MACE-MPA-0 (machine-learned potential) gives Zr2SiN4 (Imma, orthorhombic) a lowest Γ-point phonon frequency excluding acoustic modes (imaginary reported as negative) of 77.47 cm^-1.
SevenNet-0 (machine-learned potential) gives Mg2Cd2Zn3O7 (R3m) a lowest Γ-point phonon frequency excluding acoustic modes (imaginary reported as negative) of 31.51 cm^-1.
PBE predicts that cubic ScN (biaxial ε_∥ = -1.5%, (001) plane) has a lowest Γ-point phonon frequency excluding acoustic modes (imaginary reported as negative) of 251.8 cm^-1.
PBEsol gives ilmenite NaSbO3 a lowest Γ-point phonon frequency excluding acoustic modes (imaginary reported as negative) of 151.0 cm^-1, a mean electronic dielectric constant ε_∞ of 3.307, a directionally averaged long-wavelength refractive index of 1.819 and an extraordinary minus ordinary refractive index of -0.226. Measurements on it find a refractive index of 1.75 (powder, commercial grade, about 95% pure) and a size of the birefringence of 0.21 (at 589 nm, optically negative, rotary compensator).
PET-OMat-S+D3(BJ) (machine-learned potential) predicts that chalcopyrite CuInSe2 (I-42d) (-1.5% biaxial strain in the (001) plane) has a lowest Γ-point phonon frequency excluding acoustic modes (imaginary reported as negative) of 48.42 cm^-1.
MACE-MPA-0 (machine-learned potential) predicts that SbBa3 (Fm-3m, cubic) has a lowest Γ-point phonon frequency excluding acoustic modes (imaginary reported as negative) of -50.24 cm^-1.
PET-MAD-S 1.6 (machine-learned potential) gives LuGaAl2S6 (R3, rhombohedral) a lowest Γ-point phonon frequency excluding acoustic modes (imaginary reported as negative) of 91.22 cm^-1.
PBEsol gives Mg2ZnO3 (P-3m1, trigonal) (uniaxially strained by -3% along [0001]) a lowest Γ-point phonon frequency excluding acoustic modes (imaginary reported as negative) of 153.4 cm^-1.
PBE gives CsInHf2O6 (P4/mmm) (at 9 GPa) a lowest Γ-point phonon frequency excluding acoustic modes (imaginary reported as negative) of -176.3 cm^-1.
PBEsol predicts that InGaO3 (R3c, rhombohedral) (uniaxially strained by +1.5% along [0001]) has a lowest Γ-point phonon frequency excluding acoustic modes (imaginary reported as negative) of 131.3 cm^-1.
PET-OMat-S (machine-learned potential) predicts that CoB (Cmcm, orthorhombic) (uniaxial ε_[100] = +2.4%, ε_⊥ = 0) has a lowest Γ-point phonon frequency excluding acoustic modes (imaginary reported as negative) of 165.7 cm^-1.
SevenNet-l3i5 (machine-learned potential) predicts that TaNb3As2Sb2 (Pmm2, orthorhombic) has a lowest Γ-point phonon frequency excluding acoustic modes (imaginary reported as negative) of 45.00 cm^-1.
r²SCAN gives rock-salt LaSb (biaxial ε_∥ = +1.5%, (001) plane) a lowest Γ-point phonon frequency excluding acoustic modes (imaginary reported as negative) of 104.0 cm^-1.
MACE-MPA-0 (machine-learned potential) gives BaSrNb2O6 (Fm-3m, cubic) a lowest Γ-point phonon frequency excluding acoustic modes (imaginary reported as negative) of -51.10 cm^-1.
PBE+D3(BJ) gives 2H-WSe2 (P63/mmc) a lowest Γ-point phonon frequency excluding acoustic modes (imaginary reported as negative) of 26.56 cm^-1, a mean electronic dielectric constant ε_∞ of 13.09 and a directionally averaged long-wavelength refractive index of 3.618. In experiments on it, the refractive index is 4.5.
PBE gives BiSbO4 (Cmmm, orthorhombic) (uniaxially strained by +1.6% along [010]) a lowest Γ-point phonon frequency excluding acoustic modes (imaginary reported as negative) of 79.66 cm^-1 and a mean electronic dielectric constant ε_∞ of 6.382.
SevenNet-l3i5 (machine-learned potential) gives HgZnS2 (P3m1, trigonal) (fixed HgZnSe2 cell) a lowest Γ-point phonon frequency excluding acoustic modes (imaginary reported as negative) of 45.87 cm^-1.
SevenNet-0 (machine-learned potential) predicts that Lu2BiAlO6 (I4/m, tetragonal) has a lowest Γ-point phonon frequency excluding acoustic modes (imaginary reported as negative) of -299.1 cm^-1.
PBEsol predicts that TiMoN2 (P-6m2, hexagonal) has a lowest Γ-point phonon frequency excluding acoustic modes (imaginary reported as negative) of 245.7 cm^-1.
r²SCAN gives anti-Ruddlesden-Popper Sr4P2O (I4/mmm) a lowest Γ-point phonon frequency excluding acoustic modes (imaginary reported as negative) of 56.52 cm^-1.
SevenNet-l3i5 (machine-learned potential) predicts that VZrC2 (P4/nmm) has a lowest Γ-point phonon frequency excluding acoustic modes (imaginary reported as negative) of -215.0 cm^-1.
rVV10 gives BiTeI (P63mc, hexagonal) a lowest Γ-point phonon frequency excluding acoustic modes (imaginary reported as negative) of 19.33 cm^-1.
PET-MAD-S 1.6+D3(BJ) (machine-learned potential) predicts that GaS (R3m, rhombohedral) (fixed GaSe cell) has a lowest Γ-point phonon frequency excluding acoustic modes (imaginary reported as negative) of 70.47 cm^-1.
PBE gives HfTiZr2O8 (I-42m, tetragonal) (biaxial ε_∥ = +1.5%, (110) plane) a lowest Γ-point phonon frequency excluding acoustic modes (imaginary reported as negative) of 77.03 cm^-1, a mean electronic dielectric constant ε_∞ of 5.558 and a directionally averaged long-wavelength refractive index of 2.357.
MEAM (force field) predicts that LiMg7 (P-6m2) (+0.5% biaxial strain in the (0001) plane) has a lowest Γ-point phonon frequency excluding acoustic modes (imaginary reported as negative) of 106.2 cm^-1.
PBEsol gives Hf3Si3N8 (R3) a lowest Γ-point phonon frequency excluding acoustic modes (imaginary reported as negative) of 83.29 cm^-1, a mean electronic dielectric constant ε_∞ of 6.666, a directionally averaged long-wavelength refractive index of 2.582 and an extraordinary minus ordinary refractive index of -0.066.
EAM (force field) gives Co2CuAg (P3m1, trigonal) a lowest Γ-point phonon frequency excluding acoustic modes (imaginary reported as negative) of 60.80 cm^-1.
PBEsol predicts that NiSi (Pmmn, orthorhombic) (biaxial ε_∥ = +2.4%, (010) plane) has a lowest Γ-point phonon frequency excluding acoustic modes (imaginary reported as negative) of 179.6 cm^-1.
PBE gives wurtzite InN (P63mc, hexagonal) (biaxial ε_∥ = -2.25%, (10-10) plane) a lowest Γ-point phonon frequency excluding acoustic modes (imaginary reported as negative) of 81.92 cm^-1.
PBEsol predicts that delafossite LaCuO2 (R-3m) has a lowest Γ-point phonon frequency excluding acoustic modes (imaginary reported as negative) of 112.9 cm^-1.
PET-OMat-S (machine-learned potential) gives a sheet of W2SeTe3 (ε_yy = +3%, other strain components zero, y in-plane and ⊥ shortest lattice vector) a lowest Γ-point phonon frequency excluding acoustic modes (imaginary reported as negative) of 69.45 cm^-1.
PBEsol gives a sheet of In3GaSe3S a lowest Γ-point phonon frequency excluding acoustic modes (imaginary reported as negative) of 41.43 cm^-1.